DFT results

Q: What does HSE06 hybrid DFT give for brownmillerite Ca<sub>2</sub>Al<sub>2</sub>O<sub>5</sub>?
A: The calculated E<sub>g</sub> is 5.34 eV.

Task: estimate the r²SCAN+rVV10 result for ZnHfTe (space group #129).
Answer: calculated E<sub>g</sub> 0.00 eV

Task: estimate the HSE06 hybrid DFT result for luzonite-type In<sub>0.75</sub>Ga<sub>0.25</sub>As (space group #215).
Answer: calculated E<sub>g</sub> 0.50 eV
Measurements on In0.75Ga0.25As (alloy, F-43m) find a band gap of 0.57 eV (12 K, band-to-band photoluminescence peak).

Q: What does HSE06 hybrid DFT give for B<sub>4</sub>As<sub>3</sub>P (space group #215)?
A: The calculated E<sub>g</sub> is 1.82 eV.

Task: estimate the HSE06+D3 result for WSiS<sub>4</sub> (space group #29).
Answer: calculated E<sub>g</sub> 2.45 eV

Task: estimate the G0W0 with spin-orbit coupling result for PbBe<sub>2</sub>(PO<sub>4</sub>)<sub>2</sub> (space group #14).
Answer: calculated E<sub>g</sub> 7.01 eV

Q: What does r²SCAN+rVV10 give for W<sub>3</sub>TeF<sub>16</sub> (space group #1) (no spin)?
A: The calculated E<sub>g</sub> is 1.03 eV.

Q: What does evGW0 give for Al<sub>2</sub>Si<sub>2</sub>B<sub>2</sub>O<sub>5</sub>N<sub>2</sub>(PO<sub>4</sub>)(OH) (space group #1)?
A: The calculated E<sub>g</sub> is 6.34 eV.

Task: estimate the HSE06 hybrid DFT result for KNbN<sub>2</sub> (space group #15).
Answer: calculated E<sub>g</sub> 3.10 eV

Task: estimate the HSE06 hybrid DFT result for K<sub>3</sub>SbO (space group #8).
Answer: calculated E<sub>g</sub> 1.67 eV

Task: estimate the HSE06 hybrid DFT result for Sr<sub>3</sub>Gd(BO<sub>3</sub>)<sub>3</sub> (space group #148).
Answer: calculated E<sub>g</sub> 5.96 eV

Task: estimate the r²SCAN+rVV10 result for MgSe (space group #10).
Answer: calculated E<sub>g</sub> 2.67 eV
When MgSe (zinc blende, F-43m) is measured, the band gap is 4.05 eV (300 K).

Q: What does HSE06 hybrid DFT give for Ra<sub>2</sub>CeO<sub>4</sub> (space group #139)?
A: The calculated E<sub>g</sub> is 4.17 eV.

Q: What does r²SCANh give for Bi<sub>3</sub>AlO<sub>6</sub> (space group #4)?
A: The calculated E<sub>g</sub> is 3.80 eV.

Task: estimate the DD-r²SCANH with spin-orbit coupling result for ordered OsSb<sub>0.5</sub>P<sub>3.5</sub> (space group #1).
Answer: calculated E<sub>g</sub> 0.74 eV

Q: What does HSE06 hybrid DFT give for GdGe39AsTe7Se32 (space group P1)?
A: The calculated E<sub>g</sub> is 1.01 eV.

Task: estimate the HSE06 hybrid DFT result for BaCa<sub>7</sub>Cd<sub>2</sub>O<sub>10</sub> (space group #166).
Answer: calculated E<sub>g</sub> 3.90 eV

Q: What does r²SCAN+rVV10 give for CsTe4 (space group P21/c)?
A: The calculated E<sub>g</sub> is 0.96 eV.

Q: What does HSE06 hybrid DFT give for NaMgSnPS (space group #186)?
A: The calculated E<sub>g</sub> is 1.53 eV.

Q: What does r²SCAN+rVV10 give for Ho<sub>7</sub>FeI<sub>12</sub> (space group #148) (remark: 4f levels left out)?
A: The calculated E<sub>g</sub> is 0.19 eV.

Q: What does r2SCAN meta-GGA give for TiSnB<sub>2</sub>O<sub>3</sub>N<sub>2</sub> (space group #149)?
A: The calculated E<sub>g</sub> is 2.45 eV.

Q: What does HSE06 hybrid DFT give for CsLaCdTe<sub>3</sub> (space group #63)?
A: The calculated E<sub>g</sub> is 2.46 eV.

Q: What does HSE06 hybrid DFT give for Ba<sub>4</sub>HfO<sub>6</sub> (space group #167)?
A: The calculated E<sub>g</sub> is 4.51 eV.

Task: estimate the HSE06 hybrid DFT result for trigonal HfMo<sub>2</sub>O<sub>8</sub> (space group #163).
Answer: calculated E<sub>g</sub> 4.71 eV